{"formula": "Nb6FeSn2", "sg": "P31m", "case": "substitutional antimony impurity at the tin site, 1 out of 6", "xc": "r²SCAN+SOC", "D(E) averaged from about 0.4 eV below to about 0.4 eV above EF [states/eV per atom]": 0.691}
{"formula": "NbCo3Ni3Al", "sg": "Amm2", "case": "substitutional germanium impurity at the aluminum site, 1 out of 4", "xc": "r²SCAN+rVV10", "D(E) averaged from about 0.4 eV below to about 0.4 eV above EF [states/eV per atom]": 0.701, "spin polarisation near the Fermi level [%]": -42.65, "net spin magnetisation per cell [Bohr magnetons]": 15.1, "largest on-site spin moment [Bohr magnetons]": 1.422}
{"formula": "strontium nitride hydride (Sr2NH)", "sg": "R-3m", "case": "(11-20) surface plane, 13.2-Å-thick slab", "xc": "PBEsol+D3", "CBM depth below vacuum [eV]": 0.38}
{"formula": "Zr2NbIn", "case": "film with its surfaces parallel to the (110) planes, film thickness ~12 Å", "xc": "DFT-r2SCAN", "workfunction [eV]": 4.27}
{"formula": "Ba2YPd3Sb4", "sg": "C222", "case": "substitutional lead impurity at the antimony site (site 2 of 3), 1 out of 12", "xc": "r²SCAN+SOC", "D(E) averaged from about 0.4 eV below to about 0.4 eV above EF [states/eV per atom]": 0.376}
{"formula": "Zn10S2TeSe7", "sg": "P1", "case": "dopants far apart", "xc": "r²SCAN+SOC", "remark": "doubtful: it includes the strain energy of another functional's geometry", "pair interaction energy (negative = attractive) [eV]": -0.035}
{"formula": "W2MoS4Te2", "sg": "Cm", "case": "two-dimensional (2D) nanosheet, layer number N = 1", "xc": "r²SCAN+rVV10", "computed smallest valence-to-conduction band gap at the same k-point [eV]": 1.730}
{"formula": "ScSeCl", "sg": "Pmmn", "case": "two-dimensional (2D) nanosheet, 2-layer slab", "xc": "DFT (LDA)", "remark": "doubtful", "electron effective mass [m_0]": 1.75}
{"formula": "V2Ru", "sg": "Cmcm", "xc": "DFT-r2SCAN", "lattice parameter a [Å]": 2.965, "b-axis lattice constant [Å]": 12.67, "unit-cell edge length c [Å]": 4.232, "crystal density [g cm⁻³]": 8.480, "nearest-neighbor distance averaged over all atoms [Å]": 2.558, "shortest interatomic distance [Å]": 2.545}
{"formula": "Cu3BiO4", "sg": "Pm-3n", "case": "neutral hydrogen at an interstitial site, cell size N_atoms = 32", "xc": "DFT-r2SCAN", "displacement d_max of the most displaced host atom [Å]": 0.435}
{"formula": "γ-yttrium disilicate", "case": "substitutional germanium impurity at the silicon site, 1 out of 8", "xc": "DFT-HSE06", "lattice parameter a [Å]": 4.738, "b-axis lattice constant [Å]": 10.84, "unit-cell edge length c [Å]": 5.603, "average nearest-neighbor distance at the 4-coordinate dopant site [Å]": 1.736, "change in average atomic volume [%]": 0.903}
{"formula": "Cd5OS4", "sg": "I-4m2", "xc": "r²SCAN+D3(BJ)", "computed smallest valence-to-conduction band gap at the same k-point [eV]": 1.213}
{"formula": "TiCuAgF8", "sg": "P3m1", "xc": "BLYP", "formation energy per atom [eV atom⁻¹]": -2.27}
{"formula": "Zr2PbO2", "sg": "I4/mmm", "xc": "DFT-PBEsol", "D(E) averaged from about 0.4 eV below to about 0.4 eV above EF [states/eV per atom]": 0.461, "VRH shear modulus G [GPa]": 44.84, "Young's modulus E in the Hill approximation [GPa]": 120.9, "elastic tensor component C11 [GPa]": 181.9, "elastic tensor component C12 [GPa]": 158.0, "elastic tensor component C13 [GPa]": 78.76}
{"formula": "In3PAs2(10-10)", "sg": "P-3m1", "case": "6.8-Å-thick slab", "xc": "MS-B86bl", "computed electronic band gap [eV]": 0.00, "lab value": "bulk In3PAs2 (alloy, F-43m): band gap = 0.7 eV (0 K, transmission edge and photoluminescence)"}
{"formula": "Pb2HgSnTe4", "sg": "P2/m", "xc": "PET-MAD-S 1.6 (machine-learned potential)", "formation energy per atom [eV atom⁻¹]": -0.34}
{"formula": "ScAg8Zn4", "sg": "C2/m", "case": "neutral Ag vacancy (12-fold site), 26-atom cell", "xc": "DFT-HSE06", "D(E) averaged from about 0.4 eV below to about 0.4 eV above EF [states/eV per atom]": 0.356}
{"formula": "ZrSnO4(110)", "sg": "C2/c", "case": "9.2-Å-thick slab", "xc": "HISS", "remark": "doubtful: it includes the strain energy of another functional's geometry", "surface energy γ [J/m2]": 1.43}
{"formula": "ZrBi", "sg": "P4/nmm", "case": "neutral bismuth interstitial, cell size N_atoms = 32", "xc": "DFT-r2SCAN", "D(E) averaged from about 0.4 eV below to about 0.4 eV above EF [states/eV per atom]": 0.581}
{"formula": "arsenic trioxide (As2O3)", "case": "neutral oxygen vacancy (site 2 of 3) in a sheet, cell size N_atoms = 20", "xc": "DFT-HSE06", "VBM depth below vacuum [eV]": 5.77}
{"formula": "K2ScRuO6", "sg": "Fm-3m", "case": "Ca substituting for Sc, 1 in 4", "xc": "OFR2", "remark": "doubtful: it includes the strain energy of another functional's geometry", "ΔE_sub [eV]": 3.39}
{"formula": "Rh6Al2B", "sg": "Fm-3m", "case": "substitutional cadmium impurity at the aluminum site, 1 out of 8", "xc": "DFT-r2SCAN", "ΔE_sub [eV]": 1.77}
{"formula": "Hf4Zr3C2N5", "sg": "Cm", "case": "substitutional phosphorus impurity at the carbon site (next to 3 Hf and 3 Zr), 1 out of 6", "xc": "DFT-PBEsol", "ΔE_sub [eV]": 0.98}
{"formula": "Y2IrRh", "sg": "P4/mmm", "xc": "AM05", "D(E) averaged from about 0.4 eV below to about 0.4 eV above EF [states/eV per atom]": 0.430}